First-principles data

TiCu₂Rb₂Te₄ [C222], Zn at the Cu position (site 2 of 2), substitution level 1/8 by hybrid DFT (HSE06) => computed widest gap near the Fermi level 0.653 eV, computed gap between filled and empty levels 0.363 eV, net spin moment of the cell 1 μB, largest spin moment on one atom 0.565 μB
Al₂In₂AsSb₃ [Pm], Sn at the In position (next to 4 Sb), substitution level 1/8 by r2SCAN+D3(BJ)-ATM => computed widest gap near the Fermi level 0.241 eV, computed gap between filled and empty levels 0.000 eV
MnBa₂S₃ [Pnma], neutral H at an interstitial site, supercell size: 48 atoms by DFT (PBEsol) (remark: not the ground state) => computed widest gap near the Fermi level 0.696 eV, computed gap between filled and empty levels 0.000 eV
glaserite-type Mo₂NaK₃O₈ [P3̄m1] by hybrid DFT (HSE06) => computed widest gap near the Fermi level 6.257 eV, computed gap between filled and empty levels 6.257 eV
HgCdC₄N₄S₄ [P1], neutral C self-interstitial, supercell size: 28 atoms by LAK => computed widest gap near the Fermi level 1.135 eV, computed gap between filled and empty levels 1.021 eV [experimental value: undoped HgCdC4N4S4 (I-4): band gap 3.27 eV]
Cd₃Mg₃S₅Te [Cm], neutral vacant S site (site 5 of 5), supercell size: 36 atoms by DFT (r2SCAN) => computed widest gap near the Fermi level 2.036 eV, computed gap between filled and empty levels 2.036 eV
silicon by DSH => computed widest gap near the Fermi level 1.243 eV, computed gap between filled and empty levels 1.243 eV [experimental value: band gap 1.1 eV (bulk)]
melilite-type FeBa₂Ge₂O₇ by HISS (remark: doubtful) => computed widest gap near the Fermi level 3.581 eV